TeSeO4 in No. 2 by rev-vdW-DF2 (remark: doubtful) -> hole mass (harmonic mean over directions) 1.783 m_e, energy relative to the Pmmn order -25.79 meV/atom
CdZnSr4Si4O2S12 in No. 81 by DFT (r2SCAN) -> elastic constant C33 79.66 GPa, elastic constant C44 10.86 GPa, Poisson's ratio (Hill average) 0.326, longitudinal speed of sound in a polycrystal 4.712 km/s, transverse speed of sound in a polycrystal 2.394 km/s, elastic Debye temperature 281.0 K
Sn2CdPbTe4 in No. 139 by WC (remark: doubtful: it includes the strain energy of another functional's geometry) -> formation energy -0.29 eV/atom
Bi4Sc5Te in No. 71, on the lattice of Sc5Bi4Se by DFT (r2SCAN) -> mean distance to the nearest neighbour 2.946 Å, mean distance from the Te site to its 6 nearest neighbours 2.964 Å
Ca2LaInSi in I4mm, -0.5% biaxial strain in the (001) plane by DFT (r2SCAN) -> density of states within about 0.2 eV of the Fermi level 0.939 states/eV per atom, energy relative to the unstrained cell 0.384 meV/atom, mean in-plane stress, positive in tension -0.398 GPa
Ti2TaHfO8 in No. 12, +1.5% biaxial strain in the (001) plane by DFT (r2SCAN) -> net magnetic moment 0.08 μB/atom
ordered Cd0.125Zn0.875O in No. 156, +1% biaxial strain in the (11-20) plane by hybrid DFT (HSE06) -> computed smallest direct gap 1.702 eV, energy relative to the unstrained cell 1.438 meV/atom, mean in-plane stress, positive in tension 1.958 GPa
NbTaCs6Te8 in No. 215 by DFT (r2SCAN) -> computed band gap 1.68 eV
SiO2 in No. 141, +1% uniaxial strain along [100] by MACE-MPA-0 (machine-learned potential) -> volume 20.5 Å³/atom; vs experiment: unstrained SiO2 (P3221): volume 12.55 Å³/atom (diffraction)
CdPb5SeTe5 in No. 156, -0.8% biaxial strain in the (0001) plane by PET-OMAD-S (machine-learned potential) -> volume 31.2 Å³/atom
SnMoS4, sheet by DFT (r2SCAN) -> electron affinity 5.89 eV
H4CdO2F2 in No. 12, on the lattice of H4NiO2F2 by DFT (r2SCAN) -> computed band gap 4.64 eV
Pd5AuSb in P4/mmm by DFT (PBEsol) (remark: without LO-TO splitting) -> highest zone-center phonon frequency 223 cm-1
CrTi3CN in No. 38 by MACE-MPA-0 (machine-learned potential) -> lowest optical phonon at the zone centre (negative if imaginary) -40.96 cm⁻¹
TiAl3-type Pd3Ta, +0.5% biaxial strain in the (110) plane by DFT (r2SCAN) -> strain normal to the (110) plane -0.383 %
Fe2Co2Ga in R-3m by DFT (PBEsol) -> shear modulus (Hill average) 89.57 GPa, Young's modulus (Hill average) 234.5 GPa, elastic constant C11 383.1 GPa, elastic constant C12 140.6 GPa, elastic constant C13 102.4 GPa, elastic constant C33 386.2 GPa
ZnSrO2 in No. 166, +1% biaxial strain in the (10-10) plane by vdW-DF2 -> computed band gap 1.98 eV; vs experiment: ZnSrO2 (Pnma): band gap 3.95 eV (nanostructure, optical absorption edge)
CoFeMn2 in No. 44 by hybrid DFT (HSE06) -> density of states within about 0.2 eV of the Fermi level 0.327 states/eV per atom, spin polarisation near the Fermi level -41.61 %, largest spin moment on one atom 3.618 μB
BiGaSe2 in No. 166 by MACE-MPA-0 (machine-learned potential) -> lowest optical phonon at the zone centre (negative if imaginary) 46.20 cm⁻¹
NiAuCuIn in P4222 by DFT (LDA) (remark: doubtful: it includes the strain energy of another functional's geometry) -> formation energy -0.09 eV/atom
WOS in No. 129 by PBEsol+SOC -> density of states within about 0.2 eV of the Fermi level 0.482 states/eV per atom
K2NiF4-type Ca2GeO4 by DD-RSH-CAM -> onset of strong absorption (10 per μm) 7.763 eV, reflectance at 589 nm 7.794 %, refractive index at 589 nm 1.775, extinction coefficient at 589 nm 0.000, refractive index at 193 nm 1.987, extinction coefficient at 193 nm 0.000
TaP2BiO10 in No. 8, at 8 GPa by DFT (PBEsol) (remark: doubtful: it relaxed to a cell whose proportions differ from the given one's by over 8%) -> volume 10.9 Å³/atom
SnCo4Sc5 in No. 123 by HSE03 (remark: doubtful: it relaxed to a cell whose proportions differ from the given one's by over 8%) -> net magnetic moment 0.20 μB/atom
Ta in Im-3m by r2SCAN+rVV10 -> volume 18.0 Å³/atom; vs experiment: volume 18.01 Å³/atom (diffraction)
Cs3H2F in I4/mmm by evGW0@r2SCAN -> reflectance at 589 nm 5.080 %, refractive index at 589 nm 1.582, extinction coefficient at 589 nm 0.000, refractive index at 193 nm 1.837, extinction coefficient at 193 nm 0.261
HgGeBi2 in No. 122, -0.8% uniaxial strain along [110] by DFT (r2SCAN) -> lattice constant a 6.612 Å, lattice constant c 12.81 Å, density 8.197 g/cm³, mean distance to the nearest neighbour 2.800 Å, shortest distance from Ge to its first shell of neighbours 2.768 Å, longest distance from Ge to its first shell of neighbours 2.771 Å
ScGaN2 in P3m1, at 6 GPa by DFT (PBEsol) (remark: without LO-TO splitting) -> highest zone-center phonon frequency 638 cm-1
CaPtSe3 in P63/mmc by MACE-MPA-0 (machine-learned potential) (remark: doubtful: it relaxed to a cell whose proportions differ from the given one's by over 8%) -> lowest optical phonon at the zone centre (negative if imaginary) -59.13 cm⁻¹
CoHfGe in No. 62, +4.5% biaxial strain in the (010) plane by DFT (r2SCAN) -> density of states within about 0.4 eV of the Fermi level 0.691 states/eV per atom, energy relative to the unstrained cell 46.40 meV/atom, mean in-plane stress, positive in tension 10.39 GPa
Cd2Ni3Pd3 in No. 47 by MACE-MPA-0 (machine-learned potential) -> lowest optical phonon at the zone centre (negative if imaginary) 78.72 cm⁻¹
Cu2Ag2Ni3 in No. 12 by hybrid DFT (HSE06) (remark: doubtful: it relaxed to a cell whose proportions differ from the given one's by over 8%) -> computed band gap 0.00 eV